At the PBE+D3(BJ) level, a 2D sheet of monoclinic Se₄TiZr (P2/m) (2-layer) shows a workfunction of 5.33 eV. According to PBEsol, a neutral H interstitial in rock-salt LiCl (Fm-3m) (32-atom cell) has a total magnetic moment per cell of 1 μ_B and a highest spin moment of any atom of 0.208 μ_B. At the PBE level, orthorhombic InS (Pnnm) shows an a-axis length of 4.884 Å, a lattice constant b of 10.68 Å, a length of lattice vector c of 3.997 Å, a ρ of 4.679 g/cc, an average nearest-neighbor distance of 2.544 Å and a shortest interatomic contact of 2.544 Å. As measured, InS (Pnnm) has a = 4.451, b = 10.65, c = 3.946 Å (orthorhombic, single crystal, 275 K, single-crystal X-ray diffraction, on the paper's own axes) and a density of 5.2 g/cm³ (orthorhombic, 298 K). According to MACE-MPA-0 (machine-learned potential), the (110) cubic HfW surface (Pm3̄m) (11.6 Å thick) has an E_surf of 2.21 J/m2.